DFT results

[DFT (r2SCAN)] BaSrZr2O6 (Amm2), (001) in-plane biaxial strain of +3.6%, no out-of-plane cell relaxation (remark: doubtful): directionally averaged hole effective mass (harmonic mean) = 1.546 m₀
[LAK] Y3Sc4InN8 (Pm): directionally averaged hole effective mass (harmonic mean) = 0.494 m₀
[DFT (PBE)] titanium orthosilicate (TiSiO4) (P-421m): directionally averaged hole effective mass (harmonic mean) = 1.933 m₀
[DFT (PBEsol)] zinc-blende cadmium sulfide (F-43m), (110) in-plane biaxial strain of +1.5%, no out-of-plane cell relaxation: directionally averaged hole effective mass (harmonic mean) = 0.268 m₀, strain energy per atom = 3.936 meV atom⁻¹, average in-plane normal stress (+ tensile, − compressive) = 1.958 GPa; vs experiment: unstrained CdS (wurtzite, P63mc): hole mass 0.8 m_e
[DFT (r2SCAN)] InF (Fm-3m): directionally averaged hole effective mass (harmonic mean) = 0.235 m₀
[DFT (LDA)] 2H-tungsten diselenide (P63/mmc), sheared by +4.5% between the [1-100] and [0001] axes: directionally averaged hole effective mass (harmonic mean) = 0.836 m₀; vs experiment: WSe2 (monolayer, P63/mmc): hole mass 0.45 m_e (monolayer, temperature dependence of Shubnikov-de Haas oscillation amplitude)
[DFT (r2SCAN)] ZnHgSSe (P3m1), at a pressure of 0.5 GPa: directionally averaged hole effective mass (harmonic mean) = 0.207 m₀
[DFT (PBE)] ordered AlP0.75As0.25 (Amm2): directionally averaged hole effective mass (harmonic mean) = 0.306 m₀, Hill shear modulus = 45.26 GPa, Young's modulus E in the Hill approximation = 113.9 GPa, Poisson's ratio (Hill) = 0.259, Vickers hardness (empirical model) = 6.834 GPa